Computed values

With HSE06+D3, we obtain for hemimorphite (Zn4Si2O7(OH)2·H2O) a unit-cell parameter a of 8.392 Å, a unit cell dimension b of 10.701 Å and a unit-cell parameter c of 5.072 Å. In the lab, it shows a = 8.367, b = 10.73, c = 5.115 Å (diffraction, on the paper's own axes).

With rVV10, we obtain for Bi2Mo3O12 in P21/c (remark: it relaxed far from the starting structure) a unit-cell parameter a of 7.592 Å, a unit cell dimension b of 11.816 Å, a unit-cell parameter c of 11.917 Å and a β of 109.28 °.

Calculations on monticellite (CaMgSiO4) in Pnma with AM05 yield a unit-cell parameter a of 11.124 Å, a unit cell dimension b of 6.368 Å and a unit-cell parameter c of 4.830 Å. When CaMgSiO4 (Pnma) is measured, a = 11.105, b = 6.381, c = 4.821 Å (diffraction, on the paper's own axes).

With HSE06 hybrid DFT, we obtain for Pr3Ga3Ge2O10S3 in P-62c a unit-cell parameter a of 10.115 Å and a unit-cell parameter c of 7.415 Å.

With DFT (PBE), we obtain for anglesite (PbSO4) in Pnma a unit-cell parameter a of 8.581 Å, a unit cell dimension b of 5.530 Å and a unit-cell parameter c of 7.135 Å. As measured, it has a = 8.48 Å (synchrotron powder XRD, on the paper's own axes).

With B3LYP, we obtain for CaC2-type barium dioxide a unit-cell parameter a of 3.857 Å and a unit-cell parameter c of 6.952 Å. Measurements on it find a = 3.802, c = 6.779 Å (diffraction).

With B3LYP, we obtain for VOCl (vanadium oxymonochloride) in Pmmn (remark: it relaxed far from the starting structure) a unit-cell parameter a of 3.351 Å, a unit cell dimension b of 3.779 Å and a unit-cell parameter c of 12.477 Å. Experiment gives VOCl (Pmmn) a = 3.78, b = 3.3, c = 7.91 Å (orthorhombic layered oxyhalide (FeOCl type), on the paper's own axes).

With DFT-LDA, we obtain for D019 lanthanum trialuminide a unit-cell parameter a of 6.556 Å and a unit-cell parameter c of 4.551 Å. As measured, it has a = 6.667, c = 4.616 Å (Ni3Sn type, X-ray powder diffraction).

With vdW-DF3-opt2, we obtain for filled skutterudite LaFe4Sb12 a unit-cell parameter a of 9.137 Å. When it is measured, a = 9.139 Å.

Calculations on CsDyCdSe3 in Cmcm with MS2 yield a unit-cell parameter a of 4.246 Å, a unit cell dimension b of 16.136 Å and a unit-cell parameter c of 11.044 Å. In the lab, it shows a = 4.242, b = 15.827, c = 11.083 Å (153 K, diffraction, on the paper's own axes).

Calculations on C14 TiCr2 with r2SCAN0 yield a unit-cell parameter a of 5.529 Å and a unit-cell parameter c of 7.724 Å. Measurements on it find a = 4.932, c = 7.961 Å (MgZn2 type (C14), high-temperature form).

Calculations on defect chalcopyrite CdIn2Te4 in I-4 with optB86b-vdW yield a unit-cell parameter a of 6.287 Å and a unit-cell parameter c of 12.527 Å. In experiments on CdIn2Te4 (I-4), a = 6.205, c = 12.401 Å (X-ray diffraction).

Calculations on Cd2SnO4 in Pbam with B3LYP yield a unit-cell parameter a of 5.607 Å, a unit cell dimension b of 10.141 Å and a unit-cell parameter c of 3.228 Å. When Cd2SnO4 (Pbam) is measured, a = 5.546, b = 9.888, c = 3.193 Å (diffraction, on the paper's own axes).

Calculations on antiperovskite MgNi3C with revPBE yield a unit-cell parameter a of 3.843 Å. As measured, MgNi3C (Pm-3m) has a = 3.812 Å (cubic anti-perovskite).

Calculations on Ba4B11O20F in Cmc21 with DFT-LDA yield a unit-cell parameter a of 18.632 Å, a unit cell dimension b of 10.506 Å and a unit-cell parameter c of 8.498 Å. When Ba4B11O20F (Cmc21) is measured, a = 18.811, b = 10.715, c = 8.603 Å (296 K, diffraction, on the paper's own axes).

Calculations on alpha-tricadmium diarsenide in I4_1/acd with LAK yield a unit-cell parameter a of 13.013 Å and a unit-cell parameter c of 26.168 Å. Experiment gives it a = 12.665, c = 25.516 Å (body-centred tetragonal I41/acd, single crystal, X-ray diffraction).